Computed values

| crystal | space group | system | experimental value | functional | remark | result |
|---|---|---|---|---|---|---|
| tetragonal MgGe3O4 | I4mm | - | - | optB88-vdW | doubtful | hole effective mass m_h* harmonically averaged over directions 1.899 m_e |
| 2H-TaTe2 | - | - | - | r2SCAN+rVV10 | - | average DOS within approximately ±0.2 eV of the Fermi level 0.849 states/eV per atom |
| tetragonal Y3Ag2In | P4/mmm | - | - | SevenNet-0 (machine-learned potential) | - | mean atomic volume 25 Å3/atom |
| Sn2GeSi | C2/m | - | - | HISS | - | hole effective mass m_h* harmonically averaged over directions 0.092 m_e |
| monoclinic Mg3Be2CdTe6 | Cm | - | - | DFT-PBEsol | - | static dielectric constant κ 9 |
| trigonal CsPbInCl6 | P312 | -1.6% axial strain in the [11-20] direction | - | MS1 | - | mean atomic volume 38 Å3/atom |
| tetragonal W2IrCu | I4/mmm | - | - | DFT-r2SCAN | - | heat of formation 0.2 eV per atom |
| monoclinic InAl3N3As | Pm | P = 16 GPa | - | DFT-PBEsol | - | average DOS within approximately ±0.2 eV of the Fermi level 0.068 states/eV per atom |
| cubic NaAgTe | F-43m | - | - | SCAN0 | - | calculated direct band gap 2.215 eV |
| Ti2NbMoN4 | P-6m2 | - | - | DFT-HSE06 | - | average DOS within approximately ±0.2 eV of the Fermi level 0.402 states/eV per atom |
| tetragonal CaAgZnSi2 | I-4m2 | biaxially strained by -1.5% in the (001) plane | - | DFT-r2SCAN | without LO-TO splitting | ω_max(Γ) 457 1/cm |
| monoclinic Cu2CdSnSe3Te | Cm | - | - | DFT-r2SCAN | - | wavenumber of the lowest-lying optical phonon at the Brillouin zone centre (negative if imaginary) 46.90 1/cm |
| hexagonal BaPtSn | P-6m2 | - | - | MS-PBEl | - | mean atomic volume 30 Å3/atom |
| tetragonal Ta5MoPt2 | P-4m2 | - | - | DFT-r2SCAN | - | bulk modulus B 245 GPa |
| VCrB | Ima2 | - | - | DFT-HSE06 | - | calculated energy gap 0.0 eV |
| orthorhombic AgSbSn | Amm2 | - | - | DFT-PBEsol | - | wavenumber of the lowest-lying optical phonon at the Brillouin zone centre (negative if imaginary) 38.93 1/cm |
| RuCo5 | Cmmm | - | - | DFT (LDA) | - | average DOS within approximately ±0.2 eV of the Fermi level 1.822 states/eV per atom; spin polarisation of the electronic states near the Fermi level -11.27 %; largest local magnetic moment (spin contribution) 1.288 Bohr magnetons |
| monoclinic Ga2S3 | Cc | biaxially strained by -1.2% in the (001) plane | unstrained Ga2S3 (Cc): band gap = 2.8 eV | DFT-HSE06 | - | calculated direct band gap 2.964 eV |
| Cu3ZnAl2 | P4/mmm | - | - | DFT-HSE06 | - | mean atomic volume 13 Å3/atom |
| Fe2IrZn | P4/mmm | - | - | DFT-HSE06 | - | heat of formation -0.2 eV per atom |
| AuCu | P-6m2 | - | AuCu (P4/mmm): volume = 14.39 Å³/atom (diffraction) | LAK | - | mean atomic volume 16 Å3/atom |
| cubic YWF6 | Fm-3m | - | - | DFT-r2SCAN | - | mean atomic volume 19 Å3/atom |
| hexagonal ScCuSi | P63/mmc | biaxially strained by +0.8% in the (0001) plane | - | DFT-HSE06 | - | average DOS within approximately ±0.2 eV of the Fermi level 0.261 states/eV per atom; E_strained − E_unstrained 1.541 meV/atom; mean in-plane normal stress in the tension-positive convention 1.963 GPa |
| tetragonal Mg2PbGeAs4 | I-4 | - | - | WC | - | single-crystal elastic constant C33 64.76 GPa; single-crystal elastic constant C44 29.45 GPa; Poisson's ratio (Voigt–Reuss–Hill average) 0.318; polycrystalline longitudinal sound velocity 4.047 km s⁻¹; transverse wave speed c_T in a polycrystalline solid 2.090 km s⁻¹; elastic-constant Debye temperature T_D 231.4 K |
| orthorhombic Zn3S2Se | Imm2 | - | - | DFT-HSE06 | - | calculated energy gap 2.8 eV |
| rhombohedral RbInO2 | R-3m | +3% strain along the [0001] axis, no transverse cell relaxation | - | BEEF-vdW | - | calculated energy gap 1.9 eV |
| orthorhombic K5H4F | Immm | - | - | DFT-r2SCAN | - | static dielectric constant κ 7 |
| trigonal ReMo3S4Se2Te2 | P3m1 | - | - | rVV10 | - | wavenumber of the lowest-lying optical phonon at the Brillouin zone centre (negative if imaginary) 15.88 1/cm |
| cubic GdFe2 | Fd-3m | - | - | PBEsol+SOC | not the ground state | average DOS within approximately ±0.2 eV of the Fermi level 1.162 states/eV per atom; largest local magnetic moment (spin contribution) 6.587 Bohr magnetons; largest magnitude of the atomic orbital moment μ_L 0.036 Bohr magnetons |
| monoclinic ScAlO3 | P21/m | - | ScAlO3 (perovskite, Pnma): shear modulus = 140 GPa (isotropic aggregate value), longitudinal speed of sound = 10.08 km/s (isotropic aggregate), transverse speed of sound = 5.72 km/s (isotropic aggregate value) | PET-OMAD-S (machine-learned potential) | - | shear modulus (VRH average) 70.03 GPa; E_Hill 181.9 GPa; Poisson's ratio (Voigt–Reuss–Hill average) 0.298; polycrystalline longitudinal sound velocity 8.508 km s⁻¹; transverse wave speed c_T in a polycrystalline solid 4.560 km s⁻¹; elastic-constant Debye temperature T_D 665.5 K |
| orthorhombic Mg5SSe4 | Immm | - | - | MACE-MPA-0 (machine-learned potential) | without LO-TO splitting | ω_max(Γ) 319 1/cm |
| hexagonal NbAgAu | P63/mmc | - | - | DFT-HSE06 | - | bulk modulus B 169 GPa |